Calculated properties

Fe2CoMn3 (space group P2/m), at 8 GPa
functional: hybrid DFT (HSE06)
calculated band-gap energy: 0.0 eV

Ta$_2$Sn$_2$S$_7$Se (space group P3m1)
functional: optB88-vdW
calculated band-gap energy: 0.0 eV

beta-Bi$_2$O$_3$
functional: DFT-PBEsol
calculated band-gap energy: 1.3 eV
lab value: band gap 2.58 eV (β, indirect)

SrZn2Au2Al2 (space group R-3m)
functional: hybrid DFT (HSE06)
calculated band-gap energy: 0.0 eV

CrS$_2$ (space group I-42d)
functional: hybrid DFT (HSE06)
calculated band-gap energy: 0.0 eV

MoReS$_4$ (space group Pmmn)
functional: HSE06+D3(BJ)
calculated band-gap energy: 0.0 eV

CsLaS$_2$ (space group R-3m), ε$_{biax}$ = +1.6% in the (11-20) plane, all other strains zero
functional: HSE06@PBE
calculated band-gap energy: 3.4 eV

β-MoNi$_4$
functional: hybrid DFT (HSE06)
calculated band-gap energy: 0.0 eV
lab value: band gap 0 eV (metallic, no gap)